Computed values

## ZnGa2SnAs4 (space group No. 121)
r2SCAN+rVV10 results
cell volume per atom: 23.7 Å³ per atom

## Fe35Ga2Al7Si26 (space group No. 148)
r²SCAN results
cell volume per atom: 10.4 Å³ per atom

## Nd6CuW2O13Cl5 (space group P-1)
r2SCAN+rVV10 results
cell volume per atom: 14.6 Å³ per atom

## Sr2Ca2Be3(SO4)F12 (space group No. 115)
r²SCAN results
cell volume per atom: 13.0 Å³ per atom

## Pd7Al13 (space group No. 156)
r²SCAN results
cell volume per atom: 16.1 Å³ per atom

## SrCa2SnTe4 (space group No. 139)
r2SCAN+rVV10 results
cell volume per atom: 33.4 Å³ per atom

## RbCaReO5 (space group Cmcm)
r²SCAN results
cell volume per atom: 16.6 Å³ per atom

## B2O3 (space group P63/m)
r²SCAN results
cell volume per atom: 11.6 Å³ per atom
expt.: B2O3 (P3121): volume = 9.05 Å³/atom (diffraction)

## Li10BaLa4Al4SiO20 (space group No. 121)
HSE results
cell volume per atom: 11.4 Å³ per atom

## Ni2AlSi3 (space group No. 164)
r²SCAN results
cell volume per atom: 14.7 Å³ per atom

## Mg7Pt8Tl (space group No. 123)
r²SCAN results
cell volume per atom: 15.8 Å³ per atom

## InGaO3 (space group Pnma)
DFT-LDA results
cell volume per atom: 10.2 Å³ per atom
expt.: InGaO3 (P63/mmc): volume = 11.42 Å³/atom (diffraction)

## Nb5MoC6 (space group No. 63)
DFT-LDA results
cell volume per atom: 10.7 Å³ per atom

## Co2Ni5Al (space group No. 139)
r²SCAN results
cell volume per atom: 10.8 Å³ per atom

## bismuth disulfide (space group No. 12)
vdW-DF-cx results
cell volume per atom: 23.3 Å³ per atom

## Mn8Ir9Au5Al4 (space group No. 123)
r²SCAN results
cell volume per atom: 14.6 Å³ per atom